Simulation summary

Ta3S2O2 [No. 6] by DFT-PBE → theoretical VBM–CBM gap 0.00 eV
Mo3TaSe5S3, free-standing 2D crystal by DFT-PBEsol → E_form -0.82 eV atom⁻¹
Hf2Si2PI [No. 99], neutral vacancy on the Hf sublattice (VHf) (next to 4 P and 4 Si), 24-atom supercell by DFT (r2SCAN) → average DOS within approximately ±0.4 eV of the Fermi level 0.374 states/eV per atom
rutile vanadium(IV) oxide(100) [No. 136], d_slab = 9.1 Å by DFT-PBE (remark: doubtful: it includes the strain energy of another functional's geometry) → surface energy per unit area 0.60 J/m²
CuCo [No. 12] by MEAM (force field) (remark: without LO-TO splitting) → highest Γ-point phonon frequency 238 cm-1
SnZrS3Se [No. 156], In at the Sn position (InSn), 1 out of 4 by PBE+D3(BJ) (remark: doubtful) → M_tot per cell 0.308 μB, maximum site-projected spin moment 0.031 μB
ordered Hf0.5Zr0.5Se2(11-20) [No. 166], d_slab = 5.0 Å by DFT-PBEsol → surface energy per unit area 0.03 J/m²
Mg5Au [R32] by DFT-PBE → lattice parameter along the a axis 5.347 Å, length of lattice vector c 14.81 Å, density 4.326 g/cm³, mean nearest-neighbor separation 3.036 Å, minimum atomic pair distance r_min 3.026 Å
WC-type molybdenum monocarbide by WC → average DOS within approximately ±0.2 eV of the Fermi level 0.210 states/eV per atom, average Fermi velocity 5.671 10⁵ m/s
tin difluoride(001) [No. 92], d_slab = 19.3 Å by PET-OMAD-S (machine-learned potential) → surface energy per unit area 0.24 J/m²
WMoTe2S2, sheet by DFT-PBE → vacuum work function 4.84 eV
SnIn4(010) [No. 12], d_slab = 5.3 Å by DFT (LDA) → vacuum work function 4.24 eV
BiSbTe3 [No. 8], free-standing 2D crystal, 1L nanosheet by PET-MAD-S 1.6+D3(BJ) (machine-learned potential) → E_form -0.15 eV atom⁻¹
ordered GeS0.5Se0.5 [No. 26], free-standing 2D crystal, 2 layers thick by DFT (LDA) (remark: doubtful) → ionization energy 4.54 eV; vs expt.: GeS0.5Se0.5 (alloy, Pnma): ionisation energy = 5.6 eV (XPS)
rock-salt TiN [Fm-3m], O substituting for N, 1 in 16 by DFT (LDA) (remark: doubtful: it includes the strain energy of another functional's geometry) → substitutional energy -1.48 eV
ordered In0.8Al0.2P(11-20) [No. 160], d_slab = 6.1 Å by DFT-PBEsol → mean nearest-neighbor separation 2.471 Å, z_max − z_min of the slab's atomic positions 4.648 Å, minimum atomic pair distance r_min 2.321 Å